First-principles data

| formula | symmetry | case | theory | remark | result | measured |
|---|---|---|---|---|---|---|
| Hf5ZrAl2C2 | Amm2 | - | r2SCAN+SOC | - | density of states within about 0.4 eV of the Fermi energy 0.528 states/eV per atom | - |
| In3Ni (100) | P42/mnm, tetragonal | 16.9 Å thick layer | HSEsol | - | electron work function 4.30 eV | - |
| AlNb2Ta (110) | P4/mmm, tetragonal | 4.8 Å thick layer | r2SCAN | - | density of states within about 0.2 eV of the Fermi energy 1.194 states/eV per atom | - |
| ThNa2F6 | P-31m, trigonal | - | r2SCAN-L | doubtful: it includes the strain energy of another functional's geometry | heat of formation -3.65 eV atom⁻¹ | - |
| BaRh4Sn6 | I-42m | (001) surface, 4.8 Å film | optB88-vdW | doubtful: it includes the strain energy of another functional's geometry | E_surf 0.96 J/m2 | - |
| Y2O3 | C2/m, monoclinic | - | HISS | - | c33 194.0 GPa; c44 93.51 GPa; Poisson's ratio (Hill) 0.344; longitudinal acoustic velocity (polycrystalline average) 6.439 km s⁻¹; speed of sound (shear waves, polycrystal) 3.137 km s⁻¹; Debye temperature (elastic) 442.1 K | Y2O3 (Ia-3): Poisson's ratio = 0.299 (polycrystal, 99.7% dense, ultrasonic), longitudinal speed of sound = 6.876 km/s (polycrystal, 99.99% dense, ultrasonic pulse-echo); Y2O3 (cubic, Ia-3): transverse speed of sound = 3.609 km/s (polycrystal, 298 K, resonance), Debye temperature = 465 K (single crystal) |
| Zn8Sc3Y | P3m1, trigonal | neutral Zn vacancy (V(Zn)) (site 4 of 4), 36-atom host supercell | PBEsol | - | density of states within about 0.4 eV of the Fermi energy 0.820 states/eV per atom | - |
| tavorite-type CoLiSO4F | - | - | PBEsol | doubtful | computed maximum bandgap in the neighbourhood of the Fermi energy 0.636 eV | - |
| Sn3Pd3Mg2 (10-11) | P63/mcm, hexagonal | 10.9 Å thick layer | r2SCAN | - | density of states within about 0.2 eV of the Fermi energy 0.376 states/eV per atom | - |
| AlAgZr (110) | I4mm, tetragonal | 10.7 Å thick layer | HSE06 | doubtful: it includes the strain energy of another functional's geometry | E_surf 1.54 J/m2 | - |
| AuPt2Fe (11-20) | R-3m, rhombohedral | 8.3 Å thick layer | HSE06 | - | total magnetic moment per atom 1.03 μB per atom | - |
| TlGeF2Br | P21/m, monoclinic | atomically thin sheet, 1L | LDA | doubtful: the cell may not be fully relaxed | electron affinity (EA) 3.19 eV | - |